Ba2AlNbO6 (Fm-3m) was studied in PBEsol, where its VRH Poisson's ratio equals 0.250, its isotropic aggregate VP equals 6.914 km/s, its transverse sound velocity vt of the polycrystalline aggregate equals 3.990 km/s and its Debye characteristic temperature from elastic data equals 568.4 K.
FrRbTiCl6 (F-43m) was studied in PBEsol, where its VRH Poisson's ratio equals 0.283, its isotropic aggregate VP equals 2.345 km/s, its transverse sound velocity vt of the polycrystalline aggregate equals 1.289 km/s and its Debye characteristic temperature from elastic data equals 139.2 K.
Within PBEsol, TiNb6In (Pm-3) is found to have a VRH Poisson's ratio of 0.346, an isotropic aggregate VP of 5.418 km/s, a transverse sound velocity vt of the polycrystalline aggregate of 2.627 km/s and a Debye characteristic temperature from elastic data of 336.4 K.
AgInC4N4 (P-43m, no. 215) was studied in vdW-DF3-opt2, where its VRH Poisson's ratio equals 0.488, its isotropic aggregate VP equals 3.876 km/s, its transverse sound velocity vt of the polycrystalline aggregate equals 0.582 km/s and its Debye characteristic temperature from elastic data equals 66.96 K.
YZrAl4 (F-43m, no. 216) was studied in SOGGA, where its VRH Poisson's ratio equals 0.174, its isotropic aggregate VP equals 7.092 km/s, its transverse sound velocity vt of the polycrystalline aggregate equals 4.457 km/s and its Debye characteristic temperature from elastic data equals 552.9 K.
Mo6RuNi (Pm-3, no. 200) was studied in PBEsol, where its VRH Poisson's ratio equals 0.379, its isotropic aggregate VP equals 6.016 km/s, its transverse sound velocity vt of the polycrystalline aggregate equals 2.659 km/s and its Debye characteristic temperature from elastic data equals 365.9 K.
Within PBEsol, NbRuRhPt (Pmmm, no. 47) is found to have a VRH Poisson's ratio of 0.252, an isotropic aggregate VP of 6.117 km/s, a transverse sound velocity vt of the polycrystalline aggregate of 3.521 km/s and a Debye characteristic temperature from elastic data of 477.1 K.
half-Heusler TiCoAs (F-43m) was studied in PBEsol, where its VRH Poisson's ratio equals 0.272, its isotropic aggregate VP equals 6.609 km/s, its transverse sound velocity vt of the polycrystalline aggregate equals 3.699 km/s and its Debye characteristic temperature from elastic data equals 506.8 K.
NbV4W (F-43m, no. 216) was studied in PBEsol, where its VRH Poisson's ratio equals 0.336, its isotropic aggregate VP equals 6.015 km/s, its transverse sound velocity vt of the polycrystalline aggregate equals 2.992 km/s and its Debye characteristic temperature from elastic data equals 412.1 K.
Sc4Sb3Se (Pm-3m, no. 221) was studied in r2SCAN, where its VRH Poisson's ratio equals 0.246, its isotropic aggregate VP equals 5.012 km/s, its transverse sound velocity vt of the polycrystalline aggregate equals 2.909 km/s and its Debye characteristic temperature from elastic data equals 331.5 K.
Within rVV10, Ga2SnPbSe2 (R3m, no. 160) is found to have a VRH Poisson's ratio of 0.319.
cubic BaSnO3 (Pm-3m) was studied in PBEsol, where its VRH Poisson's ratio equals 0.237, its isotropic aggregate VP equals 6.240 km/s, its transverse sound velocity vt of the polycrystalline aggregate equals 3.661 km/s and its Debye characteristic temperature from elastic data equals 500.9 K. Experimentally, BaSnO3 (Pm-3m) has a Poisson's ratio of 0.221 (polycrystal, 95% dense, ultrasonic pulse-echo), a longitudinal speed of sound of 6150 m/s (cubic perovskite), a transverse speed of sound of 3814 m/s (cubic, ceramic, ultrasonic pulse-echo) and a Debye temperature of 522 K (polycrystal, 95% dense, from elastic constants, ultrasonic pulse-echo sound speeds).
TiNbSi2 (C2/m, no. 12) was studied in PBEsol, where its VRH Poisson's ratio equals 0.315, its isotropic aggregate VP equals 6.684 km/s, its transverse sound velocity vt of the polycrystalline aggregate equals 3.471 km/s and its Debye characteristic temperature from elastic data equals 470.2 K.
Within PBEsol+D3(BJ)-ATM, CsTaF6 (Fm-3m, no. 225) is found to have a VRH Poisson's ratio of 0.363.
Within optPBE-vdW, La3GaC (Pm-3m, no. 221) is found to have a VRH Poisson's ratio of 0.244, an isotropic aggregate VP of 4.171 km/s, a transverse sound velocity vt of the polycrystalline aggregate of 2.427 km/s and a Debye characteristic temperature from elastic data of 263.9 K.
Sc7In (Fm-3m, no. 225) was studied in r2SCAN, where its VRH Poisson's ratio equals 0.262, its isotropic aggregate VP equals 5.282 km/s, its transverse sound velocity vt of the polycrystalline aggregate equals 2.998 km/s and its Debye characteristic temperature from elastic data equals 342.7 K.